{"compound": "NbReS4", "space_group": "P-6m2", "system": "at 1 GPa", "method": "rev-vdW-DF2", "lattice parameter along the a axis [Å]": 3.266, "unit-cell edge length c [Å]": 11.66, "mass density [g/cm^3]": 6.278, "average distance from each atom to its closest neighbor [Å]": 2.432, "shortest S nearest-neighbour distance [Å]": 2.402, "first-shell S bond distance (max.) [Å]": 2.462}
{"compound": "GeSi₂O₆", "space_group": "C222", "system": "+1% uniaxial strain along [100]", "method": "PBEsol", "E_strain [meV per atom]": 0.519, "uniaxial stress (+ tensile, − compressive) [GPa]": 1.189}
{"compound": "Ga₃AlP₄", "space_group": "P4̄m2", "method": "PET-MAD-S 1.6 (machine-learned potential)", "Voigt–Reuss–Hill shear modulus [GPa]": 48.85, "Young's modulus (Voigt–Reuss–Hill average) [GPa]": 121.4, "single-crystal elastic constant C11 [GPa]": 153.3, "single-crystal elastic constant C12 [GPa]": 25.95, "single-crystal elastic constant C13 [GPa]": 56.80, "single-crystal elastic constant C33 [GPa]": 122.8}
{"compound": "Ba₂PbAs₂", "space_group": "Cmc2₁", "method": "PBEsol", "mean atomic volume [Å³ per atom]": 33}
{"compound": "Fe₂SeTe", "space_group": "P6̄m2", "system": "-1.5% uniaxial strain along [1-100]", "method": "SevenNet-l3i5 (machine-learned potential)", "mean atomic volume [Å³ per atom]": 17}
{"compound": "rock-salt NaBr", "space_group": "Fm-3m", "method": "r2SCAN", "temperature of fusion (T_fus) [K]": 952.5, "measured": "melting point 1020 K (CRC Handbook value)"}
{"compound": "herzenbergite (SnS)", "system": "-0.5% uniaxial strain along [001]", "method": "rev-vdW-DF2", "first-shell S bond distance (max.) [Å]": 2.699, "average transverse strain [%]": 0.148}
{"compound": "ZrGeO₄", "space_group": "I4₁/a", "system": "+2.25% uniaxial strain along [001]", "method": "SevenNet-l3i5 (machine-learned potential)", "E_strain [meV per atom]": 3.395, "uniaxial stress (+ tensile, − compressive) [GPa]": 4.370}
{"compound": "LaBiAl₂O₆", "space_group": "P4₂/mcm", "method": "vdW-DF-cx", "mean atomic volume [Å³ per atom]": 11}
{"compound": "TiNiSi2", "space_group": "P4/mmm", "system": "-3% biaxial strain in the (001) plane", "method": "r2SCAN", "DOS near EF (about ±0.2 eV) [states/eV per atom]": 0.484, "E_strain [meV per atom]": 24.15, "average of the two in-plane principal stresses (tension taken as positive) [GPa]": -11.01}
{"compound": "ZrSiC₂", "space_group": "P6₃mc", "method": "SevenNet-0 (machine-learned potential)", "mean atomic volume [Å³ per atom]": 13}
{"compound": "GaN", "system": "+1.5% biaxial strain in the (11-20) plane", "method": "PBE+D3(BJ)", "E_strain [meV per atom]": 5.580, "average of the two in-plane principal stresses (tension taken as positive) [GPa]": 5.465}
{"compound": "ScGaN₂", "space_group": "P3m1", "system": "+3.6% shear strain between [11-20] and [0001]", "method": "B3LYP", "calculated bandgap [eV]": 4.0}
{"compound": "WMoTe₄", "system": "isolated sheet", "method": "GLLB-SC", "calculated smallest valence-to-conduction band gap at the same k-point [eV]": 1.490}
{"compound": "CaZnPI", "space_group": "R3m", "method": "r2SCAN", "calculated bandgap [eV]": 1.9}
{"compound": "ZrSnSe₂Te₂", "system": "isolated sheet, +4.8% uniaxial strain along a shortest lattice vector, other dimensions held", "method": "PBEsol", "remark": "doubtful", "DOS near EF (about ±0.2 eV) [states/eV per atom]": 0.349, "E_strain [meV per atom]": 16.33}